chalcopyrite AgInS₂ [I4̄2d] was studied in HSE06, where its computed smallest direct gap equals 1.517 eV. In the lab, it shows a band gap of 1.91 eV (chalcopyrite, 300 K, direct, unpolarised light, photoconductivity).
ordered Zr₀.₅Ti₀.₅S₃ [Pm] was studied in ωB97X, where its computed band-gap energy equals 6.1 eV.
ordered Ga₀.₅Al₀.₅As₀.₂₅P₀.₅Sb₀.₂₅ [Cmm2] was studied in LDA, where its average volume per atom equals 22 Å^3/atom.
Within EAM (force field), CoAuNi [I4mm] is found to have a VRH shear modulus G of 38.16 GPa, a VRH-averaged elastic modulus E of 105.6 GPa, a c11 of 207.1 GPa, a c12 of 113.9 GPa, a c13 of 144.4 GPa and a c33 of 151.6 GPa.
Within optB86b-vdW, TaMo₃Se₇Te [P3m1] (at p = 4.5 GPa) is found to have a DOS within ~0.4 eV of E_F of 0.236 states/eV per atom.
Within LDA, rutile-type RuO₂ is found to have a DOS within ~0.2 eV of E_F of 0.585 states/eV per atom.
Within r²SCAN, Zr2Ti2PbSn [I4mm] (remark: without LO-TO splitting) is found to have a highest Γ-point phonon frequency of 274 cm⁻¹.
Within r²SCAN, Sr3Ti2ZrO9 [P-3m1] is found to have an effective mass of electrons of 0.64 m0.
Within r²SCAN, rutile SnO₂ [P4₂/mnm] (under biaxial strain of -1% in the (110) plane) is found to have an average volume per atom of 12 Å^3/atom. Experimentally, unstrained SnO2 (P42/mnm) has a volume of 11.91 Å³/atom (diffraction).
Within PBEsol, Ag₃NbS₄ [P4̄3m] is found to have a ΔH_f of -0.5 eV atom⁻¹.
Within PET-OMat-S (machine-learned potential), RbICl₂ [R3̄m] (remark: without LO-TO splitting) is found to have a highest Γ-point phonon frequency of 247 cm⁻¹.
TaCoGe [P6₃mc] was studied in PBEsol (remark: doubtful), where its intrinsic resistivity at 300 K equals 36 μΩ·cm.